Task: estimate the DFT (PBE) result for ordered GaTe0.25Se0.75 in P3m1, No. 156.
Answer: theoretical min. direct gap 0.435 eV

Task: estimate the HSE06@PBE result for ordered Ge0.25Si0.75 in P3m1, No. 156.
Answer: theoretical min. direct gap 1.209 eV

Q: What does HSE06@PBE give for a sheet of InGaSSe (+0.5% biaxial strain in its plane)?
A: The theoretical min. direct gap is 2.163 eV.

Task: estimate the HSEsol result for lithium lutetium indium oxide (Li2LuInO4) in I-4m2, No. 119 (lattice parameters set to Li2ScInO4 values).
Answer: theoretical min. direct gap 4.573 eV

Q: What does HSE06@PBE give for zinc tin oxide (ZnSnO3) in R32, No. 155 ((0001)-plane biaxial strain: -1.2%)?
A: The theoretical min. direct gap is 2.870 eV.
When unstrained ZnSnO3 (R-3) is measured, the band gap is 3.7 eV (powder, optical absorption).

Task: estimate the HSE06 hybrid DFT result for ordered Mg0.25Zn0.75S0.75Te0.25 in P3m1, No. 156 (ε = +3% along [11-20], all other strain components zero).
Answer: theoretical min. direct gap 1.258 eV

Q: What does HSE06 hybrid DFT give for thallium aluminum fluoride (TlAlF4) in I4/mcm, No. 140?
A: The theoretical min. direct gap is 5.495 eV.

Q: What does DFT (PBEsol) give for GaAl3P2As2 in Pm (+1.6% uniaxial strain along [001])?
A: The theoretical min. direct gap is 1.141 eV.

Q: What does DFT-LDA give for zinc tin oxide (ZnSnO2) in P4/nmm, No. 129 (pressure: 8 GPa) (remark: doubtful: the gap is so narrow that the bands may be crossed or inverted)?
A: The theoretical min. direct gap is 1.067 eV.

Task: estimate the HSE06@PBE result for zinc blende ZnS ((110)-plane biaxial strain: +0.75%).
Answer: theoretical min. direct gap 3.296 eV
Experiment gives unstrained ZnS (sphalerite, F-43m) a band gap of 3.6 eV.

Q: What does HSE06 hybrid DFT give for YCd4AsO4 in P4/mmm, No. 123?
A: The theoretical min. direct gap is 0.624 eV.

Task: estimate the PBE0@PBE result for phenacite-type Ge3N4.
Answer: theoretical min. direct gap 4.369 eV